Calculated properties

| formula | symmetry | system | method | remark | result | observed |
|---|---|---|---|---|---|---|
| HgCdS2 | Pca2_1, #29 | (100) surface, film thickness 10.8 Å | r2SCAN+D3(BJ) | - | valence band maximum below the vacuum level 6.02 eV | - |
| Cu | - | (111)-oriented film, thickness ≈ 8 Å, Pd substituted for the outermost Cu | DFT (r2SCAN) | - | density of states N(E) averaged over approximately EF ± 0.2 eV 0.416 states/eV per atom | - |
| Cd5S3Se2 | R3m, #160 | (11-20) surface, film thickness 4.3 Å | MS2 | - | EA 3.79 eV | - |
| PbGe3SSe3 | Pm | - | rev-vdW-DF2 | - | atomic volume 24.1 Å³/atom | - |
| TiZrN2 | R-3m, #166 | point defect W_Zr, 25% W substitution | DFT (LDA) | - | density of states N(E) averaged over approximately EF ± 0.4 eV 0.411 states/eV per atom | - |
| CaSi2 | - | (11-20)-oriented film, thickness ≈ 10 Å, Sr substituted for the outermost Ca | DFT-PBEsol | - | density of states N(E) averaged over approximately EF ± 0.2 eV 0.247 states/eV per atom | - |
| ZrSnTe | P4/nmm | neutral Sn vacancy, 24-atom cell | RPBE | - | density of states N(E) averaged over approximately EF ± 0.4 eV 0.380 states/eV per atom | - |
| InSbSTe2 | R3m, #160 | - | r2SCAN+D3(BJ) | - | formation enthalpy -0.34 eV atom⁻¹ | - |
| hexagonal GaN | - | - | HSE06@PBE | - | theoretical max. energy gap near EF 2.909 eV; theoretical highest occupied to lowest unoccupied eigenvalue gap 2.909 eV | band gap 3.4 eV (bulk) |
| 2H-WSe2 | P63/mmc | S substituting for Se, 1 in 16 | DFT (LDA) | doubtful: it includes the strain energy of another functional's geometry | ΔE_sub -0.80 eV | - |
| AuNa2KO | P4/mmm, #123 | - | DFT-PBEsol | doubtful: the cell and its end members may not have kept one structure | alloy formation enthalpy from the Pm-3m parent compounds K3AuO and Na3AuO 21.64 meV atom⁻¹ | - |
| alpha-Zr | P6_3/mmc, #194 | (10-11) surface, film thickness 19.7 Å | MEAM (force field) | - | surface energy 2.41 J/m2 | Zr (α (hcp), P63/mmc): mean surface energy 1.9 J/m² |
| La2O3 | P6/mmm, #191 | point defect N_O, 1 out of 18 | DFT (r2SCAN) | - | ΔE_sub 5.39 eV | - |
| Se | P3_121, #152 | - | PBE+D3(BJ) | - | unit-cell parameter a 4.064 angstrom; c 5.127 angstrom; volumetric mass density 5.364 g/cm³; average nearest-neighbor distance ⟨dNN⟩ 2.441 angstrom; mean nearest-neighbour (NN) distance of selenium for a coordination number of 2 2.441 angstrom | a = 4.36 Å (γ, hexagonal), density 4.8 g/cm³ (grey, 298 K) |
| Nb2TaN3 | Cm, #8 | - | DFT-PBEsol | - | minimum interatomic distance 2.201 angstrom | - |
| SnO2 | Pbca, #61 | point defect Sn_i×, 48 atoms/cell | HSE06+D3(BJ)-ATM | - | theoretical max. energy gap near EF 1.437 eV; theoretical highest occupied to lowest unoccupied eigenvalue gap 0.992 eV | undoped SnO2 (rutile, P42/mnm): band gap 3.5 eV |
| Ti2N2O | Cmc21 | (010) surface, 12.1 Å film | MACE-MPA-0 (machine-learned potential) | - | surface energy 1.21 J/m2 | - |
| hexagonal BiNa3 | P6_3/mmc, #194 | (0001) surface, film thickness 9.6 Å | DFT-PBEsol | - | EA 2.74 eV | - |
| N-phase NbNaO3 | - | - | DFT-PBEsol | - | atomic volume 12.0 Å³/atom | volume 11.93 Å³/atom (84 K, diffraction) |
| AgP2BiSe6 | R-3, #148 | isolated sheet, N = 3 layers | PBE+D3(BJ) | - | average nearest-neighbor distance ⟨dNN⟩ 2.336 angstrom; vertical height h between the lowest and highest atoms 16.58 angstrom; average spacing between adjacent layers 6.500 angstrom | - |
| TiSi2O6 | C2, #5 | point defect Nb_Ti, 1 out of 4 | DFT-PBEsol | - | unit-cell parameter a 9.524 angstrom; b 4.927 angstrom; c 5.741 angstrom; average distance from the dopant site to its 4 nearest neighbors 1.892 angstrom; volume change per atom 2.064 % | - |
| fcc Ti | - | point defect In_Ti, 1 out of 27 | DFT-PBE | - | unit-cell parameter a 4.121 angstrom; average distance from the dopant site to its 12 nearest neighbors 2.974 angstrom; volume change per atom 1.202 % | - |
| PtSnS4 | C2/m, #12 | - | HSE06@PBE | - | theoretical electronic band gap 1.62 eV | - |
| TiVO4 | Cmmm | (010) surface, 6.6 Å film | DFT-PBE | - | surface energy 0.15 J/m2 | - |
| PdNiSi2 | Pmm2 | - | SevenNet-l3i5 (machine-learned potential) | doubtful: it relaxed to a cell whose proportions differ from the given one's by over 8% | atomic volume 12.9 Å³/atom | - |
| Cd3SSe2 | Cm, #8 | point defect V_S× (site 2 of 2), 24 atoms/cell | DFT-PBEsol | - | mean outward relaxation of the nearest neighbours around the defect -0.203 angstrom; greatest distance moved by any host atom 0.837 angstrom | - |
| LiSbSeS | Cc, #9 | - | LAK | doubtful: it includes the strain energy of another functional's geometry | alloy formation enthalpy from the C2/c parent compounds LiSbS2 and LiSbSe2 -14.46 meV atom⁻¹ | - |
| Al4GaInN6 | Cm, #8 | - | PBE0@PBE | - | theoretical electronic band gap 4.18 eV | - |
| L12-ordered Pt3Ni | - | point defect Ni_Pt×, 32 atoms/cell | DFT-PBEsol | - | density of states N(E) averaged over approximately EF ± 0.4 eV 1.478 states/eV per atom; spin polarisation of the electronic states near the Fermi level -29.66 %; net spin magnetization integrated over the cell 9.506 μ_B; maximum atom-resolved spin moment 0.715 μ_B | - |
| AlGaNAs | Pmm2 | - | SevenNet-0 (machine-learned potential) | - | atomic volume 16.4 Å³/atom | - |
| AlGa2InAs4 | P-4m2, #115 | point defect V_In×, 64-atom supercell, elemental reference states | DFT (LDA) | doubtful: it includes the strain energy of another functional's geometry | formation enthalpy 2.99 eV | - |
| NiAsSe | P2_13, #198 | point defect Se_Ni×, 24 atoms/cell | DFT-PBE | - | density of states N(E) averaged over approximately EF ± 0.4 eV 0.474 states/eV per atom | - |